Formula, Symmetry, Case, Method, Remark, Result, measured
RbC8, Fddd, -, r2SCAN+D4, -, lattice parameter a 4.946 angstrom; b 8.567 angstrom; c-axis length 22.468 angstrom, "a = 4.94, c = 22.73 Å (KC8 type, on the paper's own axes)"
rocksalt sodium fluoride, -, -, HSEsol, -, incompressibility 53 GPa, bulk modulus 46.5 GPa (ultrasonic)
Fe2As, P4/nmm, -, MS2, -, Fe spin moment 2.44 Bohr magnetons, "ordered moment 2.05 μB (Cu2Sb type, for Fe, site M(II))"
β-cadmium diphosphide, P43212, -, DFT-LDA, "of the electrons alone, at long wavelengths", refractive index 3.23; double refraction 0.0995, "refractive index 3.281 (single crystal, at 632.8 nm, along c, 293 K)"
half-Heusler yttrium platinum antimonide, -, -, BEEF-vdW, -, atomic volume 25 Å³/atom, volume 23.05 Å³/atom (diffraction)
monoclinic bis-boronic acid, P21/c, -, optB86b-vdW, -, atomic volume 9 Å³/atom, "volume 8.98 Å³/atom (273 K, diffraction)"
Rh2TiSn, I4/mmm, -, r2SCANh, -, atomic volume 15 Å³/atom, -
monoclinic tungsten(VI) oxide, P21/c, geometry: r2SCAN, QSGW, -, theoretical Eg^dir 4.12 eV, "smallest direct gap 3.5 eV (direct optical gap, photoelectrochemical)"
orthorhombic heptachromium tricarbide, -, -, r2SCAN+rVV10, -, formation energy per atom 0.0 eV atom⁻¹, "formation enthalpy -149.2 kJ/mol (298 K, adiabatic oxygen combustion calorimetry)"
hexagonal tungsten tetraboride, P63/mmc, -, HSEsol, -, polycrystalline shear modulus G 244 GPa; aggregate Young's modulus 586 GPa; isotropic Poisson ratio ν 0.198; elastic constant C11 612 GPa; elastic constant C12 134 GPa; elastic constant C13 105 GPa, -
V2GeC MAX phase, -, -, vdW-DF2, without LO-TO splitting, highest-frequency Γ mode without LO–TO splitting 606 1/cm, -
K3SmGa3B12S12I, P6322, -, PBE0, -, lattice parameter a 12.948 angstrom; c-axis length 9.333 angstrom, "a = 12.921, c = 9.318 Å (293 K, diffraction)"
LiSrAl3N4, P-1, -, DFT-LDA, -, lattice parameter a 5.773 angstrom; b 7.386 angstrom; c-axis length 9.812 angstrom; unit-cell parameter α 83.56 deg; angle β between lattice vectors a and c 76.82 deg; interaxial angle gamma 79.57 deg, -
monoclinic Ca5B3O9F, Cm, -, BEEF-vdW, -, theoretical Eg^dir 4.47 eV, -
skutterudite Ru4LaSb12, -, -, revPBE+D3, -, formation energy per atom -0.4 eV atom⁻¹, -
PbCl2-type thorium(IV) sulfide, -, -, vdW-DF-cx, -, formation energy per atom -2.1 eV atom⁻¹, "formation enthalpy -626.3 kJ/mol, or -2.164 eV/atom (298 K)"
wurtzite ZnS, P63mc, -, r2SCANh, -, elastic constant C33 153 GPa; elastic constant C44 29.9 GPa; elastic constant C66 34.7 GPa, "C33 140.8 GPa, C44 28.6 GPa, C66 32.4 GPa"
tetragonal mercury(I) fluoride, I4/mmm, -, vdW-DF2, -, atomic volume 21 Å³/atom, volume 18.25 Å³/atom (diffraction)
jamesonite FePb4Sb6S14, -, -, r2SCAN+D4, -, formation energy per atom -0.5 eV atom⁻¹, -
monoclinic GaTe, C2/m, -, revPBE+D3, without LO-TO splitting, highest-frequency Γ mode without LO–TO splitting 282 1/cm, "highest zone-centre phonon 283 cm⁻¹ (monoclinic layered, single crystal, 300 K, micro-Raman)"
BiMg2VO6, Pnma, -, RPBE, -, atomic volume 14 Å³/atom, -
millerite (nickel monosulfide), -, -, r2SCAN+rVV10, -, binding energy per atom relative to free atoms 4.47 eV atom⁻¹, cohesive energy 4.12 eV per atom (millerite)
rhombohedral manganese phosphorus triselenide, R-3, -, vdW-DF-cx, -, atomic volume 23 Å³/atom, -
CsLu7Se11, Cmce, on the r2SCAN+rVV10 structure, r2SCAN0, -, theoretical Eg^dir 3.30 eV, -